DFT results

BaAgO₂ [Cmcm, No. 63] was studied in GGA-PBE, where its theoretical band gap equals 0.00 eV. Within GGA-PBE, Pb₃ZrHfSnO₉ [Pm, No. 6] is found to have a theoretical band gap of 2.82 eV. When bulk SnS2 (4-layer polytype, P63mc) is measured, the band gap is 2.22 eV (optical absorption). Within HSE06@PBE, a two-dimensional (2D) nanosheet of 4H-SnS₂ [P6₃mc, No. 186] (thickness of 2 layers) is found to have a theoretical band gap of 2.23 eV. When bulk CeCu2Ge2 (I4/mmm) is measured, the band gap is 0 eV (a metal, no gap). The (100) surface of CeCu2Ge2 [I4/mmm] (6.2 Å film) was studied in GGA-PBEsol, where its theoretical band gap equals 0.00 eV. As measured, bulk CdS (greenockite, P63mc) has a band gap of 2.4 eV. Within revPBE+D3(BJ), the (101̄0) face of wurtzite CdS (film 14.3 angstroms in thickness) is found to have a theoretical band gap of 1.54 eV. Zr₂CN [C2/m, No. 12] was studied in GGA-PBE, where its theoretical band gap equals 0.00 eV. Experimentally, SnSSe (alloy, P-3m1) has a band gap of 1.59 eV (nanostructure, diffuse reflectance). Janus SnSSe was studied in HSE06@PBE, where its theoretical band gap equals 1.40 eV. In experiments on bulk InSe (P63/mmc), the band gap is 1.28 eV. Within HSE06+D3(BJ)-ATM, a two-dimensional (2D) nanosheet of β-InSe (1L nanosheet) is found to have a theoretical band gap of 2.49 eV. Within GGA-PBE, the (100) face of CaFe₂PAs [I4mm, No. 107] (film 3.9 angstroms in thickness) (remark: doubtful: the gap is so narrow that the bands may be crossed or inverted) is found to have a theoretical band gap of 0.08 eV. Measurements on bulk InS (Pnnm) find a band gap of 1.9 eV (single crystal, 300 K, optical measurements). A two-dimensional (2D) nanosheet of InS [C2/m, No. 12] (thickness of 2 layers) was studied in HSE06@PBE, where its theoretical band gap equals 2.64 eV. As measured, Ba2PbO4 (I4/mmm) has an optical gap of 1.45 eV (from a Tauc plot, at an unstated temperature, by diffuse reflectance, on a powder). The (001) surface of Ruddlesden-Popper Ba2PbO4 [I4/mmm] (13.3 Å film) was studied in PBE+D3(BJ), where its theoretical band gap equals 1.58 eV. A two-dimensional (2D) nanosheet of Bi₂SSeTe [R3m, No. 160] (thickness of 3 layers) was studied in HSE06@PBE, where its theoretical band gap equals 0.48 eV.